Computed values

Experimentally, GdScO3 (Pnma) has a = 5.745, b = 7.931, c = 5.481 Å (orthorhombic perovskite, Pnma setting, powder X-ray diffraction, on the paper's own axes).
Task: estimate the rVV10 result for orthorhombic GdScO3.
Answer: lattice constant a 5.803 Å, lattice constant b 8.007 Å and lattice constant c 5.530 Å

As measured, ZrSe3 (P21/m) has a = 5.411, b = 3.749, c = 9.44 Å (on the paper's own axes).
Task: estimate the BEEF-vdW result for ZrSe3 (space group P21/m).
Answer: lattice constant a 5.554 Å, lattice constant b 3.790 Å, lattice constant c 9.983 Å and cell angle β 96.97 degrees

In the lab, TbScO3 (Pnma) shows a = 5.454, b = 5.723, c = 7.915 Å (orthorhombic perovskite, single crystal, Pbnm setting, on the paper's own axes).
Task: estimate the revTPSS result for perovskite TbScO3.
Answer: lattice constant a 5.737 Å, lattice constant b 7.914 Å and lattice constant c 5.440 Å

In the lab, MnPt (P4/mmm) shows a = 2.83 Å (β', CuAu I type (L1_0), primitive tetragonal cell).
Q: What does revPBE give for L10 MnPt?
A: The lattice constant a is 2.831 Å and the lattice constant c is 3.728 Å.